When Ti4TaC5 (I4/m) is calculated with revTPSS, the D(E) averaged from about 0.2 eV below to about 0.2 eV above E_F is 0.221 states/eV per atom.
When Co2Sn3 (P-4c2) is calculated with PBEsol, the lattice parameter a is 6.029 Å, the c-axis lattice parameter is 9.629 Å, the volumetric mass density is 8.996 g/cc and the average nearest-neighbor distance is 2.524 Å.
We ran PBEsol on Y3AlO6 (R3) (pressure: 12 GPa) (remark: doubtful) and found that its directionally averaged hole effective mass (harmonic mean) is 1.168 m_e.
When Fe4Co5 (I4/mmm) is calculated with GAM, the magnetization M is 2.31 μB per atom.
We ran HSE06 on MgCdH4F8 (F222) and found that its formation energy is -2.20 eV/atom.
When a 2D sheet of VCl3 is calculated with r2SCAN, the lattice parameter a is 6.045 Å, the average nearest-neighbor distance is 2.385 Å and the separation of the outermost nuclei along the surface normal is 2.695 Å.
When Ti2NiLi5 (I4/mmm) is calculated with HSE06, the computed band gap is 0.00 eV.
We ran PBEsol on Hg2Mg3S4Se (R3m) (sheared by +1.5% between the [11-20] and [0001] axes) and found that its computed minimum direct band gap is 0.532 eV.
We ran r2SCAN+rVV10 on TiNb3CN3 (R3m) (-4.5% (10-10) biaxial strain) and found that its D(E) averaged from about 0.2 eV below to about 0.2 eV above E_F is 0.355 states/eV per atom.
We ran PBEsol on Ca4Hf3O10 (I4/mmm) and found that its lowest zone-center optical phonon frequency (negative if imaginary) is -154.3 cm^-1.
We ran PBEsol+SOC on FeCo2Sn (P4/mmm) (-0.8% biaxial strain in the (001) plane) and found that its magnetization M is 1.27 μB per atom. In the lab, FeCo2Sn (Fm-3m) shows a saturation moment per atom of 1.295 μB (film, 5 K, magnetometry).
We ran PBEsol on MoCo3 (R-3m) and found that its D(E) averaged from about 0.4 eV below to about 0.4 eV above E_F is 0.933 states/eV per atom, its near-E_F spin polarization is -2.44 % and its largest single-site spin moment (m_max) is 0.271 μ_B.
When Sc2SbS (R-3m) is calculated with LAK, the D(E) averaged from about 0.2 eV below to about 0.2 eV above E_F is 0.453 states/eV per atom and the mean carrier speed at the Fermi energy is 4.864 10⁵ m/s.
When MgAu2Ga (P63/mmc) (+1% biaxial strain in the (11-20) plane) is calculated with PET-OMat-S (machine-learned potential), the total energy per atom referenced to zero strain is 1.495 meV per atom and the average in-plane stress (σ_xx + σ_yy)/2 (tensile > 0) is 1.250 GPa.
We ran BEEF-vdW on V4Ni3 (P6/mmm) and found that its D(E) averaged from about 0.2 eV below to about 0.2 eV above E_F is 1.123 states/eV per atom.
When hexagonal La2O3 (P-3m1) (+2% [11-20] uniaxial strain) is calculated with PBEsol, the total energy per atom referenced to zero strain is 1.768 meV per atom and the tension-positive uniaxial stress is 1.858 GPa.
When Sr2Au6Pb (Fm-3m) is calculated with r2SCAN, the formation energy is -0.50 eV/atom.
We ran HSE06+D3 on CGa4F6O (R3m) (at 1 GPa) and found that its average volume per atom is 17.6 Å³ per atom.
We ran LDA on C3H12GaN (R3m) (at 6 GPa) and found that its computed minimum direct band gap is 5.088 eV.
We ran r2SCAN on WRu (Pm-3m) and found that its average volume per atom is 15.0 Å³ per atom.
When Ta8Nb2Pt (C2/m) is calculated with vdW-DF3-opt1, the D(E) averaged from about 0.4 eV below to about 0.4 eV above E_F is 0.941 states/eV per atom.
We ran r2SCAN on corundum-type V2O3 (R-3c) (+3% uniaxial strain along [11-20]) and found that its D(E) averaged from about 0.2 eV below to about 0.2 eV above E_F is 0.484 states/eV per atom, its near-E_F spin polarization is 100 %, its largest single-site spin moment (m_max) is 1.907 μ_B and its tension-positive uniaxial stress is 4.118 GPa. Experiment gives unstrained V2O3 (R-3c) an ordered moment of 1.2 μB (for V).
We ran PET-OMAD-S (machine-learned potential) on Al2TeO6 (P-31m) (+3% biaxial strain in the (11-20) plane) and found that its total energy per atom referenced to zero strain is 21.66 meV per atom and its average in-plane stress (σ_xx + σ_yy)/2 (tensile > 0) is 11.45 GPa.
We ran r2SCAN on SrLaVO4 (I4mm) and found that its D(E) averaged from about 0.4 eV below to about 0.4 eV above E_F is 0.230 states/eV per atom, its near-E_F spin polarization is 99.03 %, its largest single-site spin moment (m_max) is 1.544 μ_B and its relative total energy (Cmmm phase taken as zero) is -3.73 meV per atom.
When In5AlP4Sb2 (P3m1) is calculated with SevenNet-l3i5 (machine-learned potential), the elastic tensor component C44 is 16.97 GPa, the Poisson's ratio (Voigt–Reuss–Hill average) is 0.311, the calculated Vickers hardness (empirical relation) is 3.276 GPa, the longitudinal sound speed in the polycrystalline material is 4.103 km/s, the polycrystalline shear wave velocity is 2.150 km/s and the Θ_D (elastic) is 234.2 K.
We ran DD-RSH-CAM on Sr4In6O12S (I-43m) and found that its computed minimum direct band gap is 4.044 eV.
We ran optB88-vdW on HfZrI4Cl2 (C2) (+2% biaxial strain parallel to (001), zero out-of-plane strain) (remark: doubtful) and found that its D(E) averaged from about 0.2 eV below to about 0.2 eV above E_F is 0.516 states/eV per atom.
When C8H6O4S2W (P-1) is calculated with rev-vdW-DF2, the computed band gap is 1.94 eV.
We ran LDA on Ti3MoCo2Si3 (Amm2) (+2% (001) biaxial strain) and found that its D(E) averaged from about 0.2 eV below to about 0.2 eV above E_F is 0.633 states/eV per atom.
We ran PBEsol on MgVN2 (R-3m) (spin-polarized, FM) and found that its elastic tensor component C13 is 118.1 GPa, its elastic tensor component C33 is 465.6 GPa, its elastic tensor component C44 is 150.5 GPa, its largest single-site spin moment (m_max) is 0.218 μ_B, its Poisson's ratio (Voigt–Reuss–Hill average) is 0.202 and its longitudinal sound speed in the polycrystalline material is 9.750 km/s.
When Li2AuSb (F-43m) (-0.75% [110] uniaxial strain) is calculated with LDA, the computed band gap is 0.00 eV.
We ran SevenNet-0 (machine-learned potential) on MgTa2S4 (Imm2) (pressure: 12 GPa) and found that its average volume per atom is 16.8 Å³ per atom.